Task: estimate the HSE06 result for MgYAl (space group P63/mmc).
Answer: volume 23.6 Å³/atom

Q: What does PBEsol give for CuHg2GaSe4 (space group I-4)?
A: The bulk modulus is 60 GPa.

Q: What does PET-OMat-S (machine-learned potential) give for Pt₆CuSb (space group Fm3̄m)?
A: The longitudinal speed of sound in a polycrystal is 3.798 km/s, the transverse speed of sound in a polycrystal is 1.568 km/s and the elastic Debye temperature is 210.4 K.

Q: What does rVV10 give for GeAs₂Te₄ (space group R3̄m) (uniaxial [11̄00] strain of -3.6%, laterally clamped)?
A: The lowest optical phonon at the zone centre (negative if imaginary) is -69.67 cm⁻¹.

Q: What does SOGGA give for Zn₆Se₅O (space group Pm)?
A: The volume is 20.2 Å³/atom.

Task: estimate the HSE06 result for BaYAg₂ (space group P4/mmm).
Answer: density of states within about 0.4 eV of the Fermi level 0.704 states/eV per atom

Q: What does HSE06 give for HfTi₂MoN₄ (space group P3m1) (remark: doubtful: it includes the strain energy of another functional's geometry)?
A: The formation energy is -1.28 eV/atom.

Q: What does r2SCAN give for SrLaAgSSe₂ (space group Cmcm)?
A: The formation energy is -1.84 eV/atom.

Task: estimate the AM05 result for NaLi₂As (space group Fm3̄m).
Answer: electron effective mass 0.29 m_e

Experimentally, CeCuOSe (P4/nmm) has a = 4.019, c = 8.711 Å.
Q: What does PBEsol give for CeCuOSe (space group P4/nmm)?
A: The density is 7.487 g/cm³, the mean distance to the nearest neighbour is 2.398 Å, the lattice constant a is 3.918 Å, the lattice constant c is 8.630 Å and the mean distance from the Se site to its 4 nearest neighbours is 2.478 Å.

Task: estimate the PBEsol result for AgPb₂Br₅ (space group C2/c) (at 1 gigapascals) (remark: without LO-TO splitting).
Answer: highest zone-center phonon 144 cm-1

Task: estimate the r2SCAN result for CuMn₂InS₄ (space group I4̄2m).
Answer: largest spin moment on one atom 4.248 μB

Task: estimate the PBEsol result for KLi₂F₃ (space group I4/mmm) (at the lattice parameters of RbLi₂F₃) (remark: without LO-TO splitting).
Answer: highest zone-center phonon 464 cm-1

Task: estimate the PET-OMat-S (machine-learned potential) result for InGa3SbAs3 (space group Pm).
Answer: shear modulus (Hill average) 28.49 GPa, Young's modulus (Hill average) 71.65 GPa, Poisson's ratio (Hill average) 0.257, Vickers hardness (empirical estimate) 4.303 GPa, longitudinal speed of sound in a polycrystal 4.101 km/s and transverse speed of sound in a polycrystal 2.345 km/s

Q: What does r2SCAN give for Ba₇CaO₈ (space group P6̄m2) (remark: doubtful: the cell and its end members may not have kept one structure)?
A: The energy of mixing from BaO and CaO in the P63/mmc structure is 45.98 meV/atom.

Q: What does HSE06 give for disodium tellurate (space group I4̄2m)?
A: The calculated band gap is 4.69 eV.

Task: estimate the HSE06 result for Sc₂ZrTiAg₈ (space group I4/mmm).
Answer: formation energy -0.17 eV/atom

Q: What does r2SCAN+rVV10 give for KNaLiAsS₄ (space group I4̄)?
A: The hole mass (harmonic mean over directions) is 1.764 m_e.

Task: estimate the r2SCAN result for YSc₅WO₁₂ (space group P1) (under biaxial strain of +2% in the (001) plane, other dimensions fixed).
Answer: static dielectric constant 35.9

Task: estimate the HSE06 result for LaGaAl3 (space group I4mm).
Answer: bulk modulus 75 GPa

Task: estimate the HISS result for In₂Al₃P₅ (space group Imm2).
Answer: calculated smallest direct gap 2.631 eV

Task: estimate the BEEF-vdW result for Al₂BiSbTe₄ (space group P2/m).
Answer: volume 29.7 Å³/atom

Q: What does PBEsol give for Zr₃InC (space group Pm3̄m)?
A: The formation energy is -0.62 eV/atom.

Task: estimate the HSE06 result for GeSi₄C (space group Cm).
Answer: volume 16.7 Å³/atom

Q: What does vdW-DF2 give for CaPtAs (space group P6̄m2)?
A: The density of states within about 0.2 eV of the Fermi level is 0.520 states/eV per atom, the Drude plasma energy (mean over directions) is 4.467 eV, the Drude plasma energy (in the basal plane) is 4.952 eV, the Drude plasma energy (along c) is 3.288 eV, the resistivity times mean free path, ρλ (mean over directions) is 15.29 10⁻¹⁶ Ω m² and the resistivity times mean free path, ρλ (in the basal plane) is 13.53 10⁻¹⁶ Ω m².

Task: estimate the HISS result for GaBNSb (space group P3m1) (under biaxial strain of +3.6% in the (0001) plane, other dimensions fixed).
Answer: density of states within about 0.2 eV of the Fermi level 0.089 states/eV per atom

Q: What does PBEsol give for MgCd₄Te₂Se₃ (space group P1) (at the lattice parameters of MgZn₄Te₂Se₃)?
A: The calculated band gap is 1.17 eV.

Q: What does r2SCAN give for Li2O (space group P42/mnm) (-1.5% uniaxial strain along [100])?
A: The energy relative to the unstrained cell is 0.004 meV/atom and the uniaxial stress, positive in tension is -0.186 GPa.

Q: What does PBEsol give for Ga2AsSb (space group R-3m)?
A: The elastic constant C13 is 58.03 GPa, the elastic constant C33 is 95.18 GPa, the elastic constant C44 is 33.20 GPa, the Poisson's ratio (Hill average) is 0.348, the longitudinal speed of sound in a polycrystal is 3.945 km/s and the transverse speed of sound in a polycrystal is 1.906 km/s.

Task: estimate the PBEsol result for InB₃As₂Sb₂ (space group C2) (remark: doubtful: the gap is so narrow that the bands may be crossed or inverted).
Answer: calculated band gap 0.06 eV

Task: estimate the r2SCAN+rVV10 result for InSbO₃ (space group R3m) (at 3 gigapascals).
Answer: volume 15.0 Å³/atom

Task: estimate the HSEsol result for Ca2PbWO6 (space group C2/m).
Answer: electron effective mass 0.47 m_e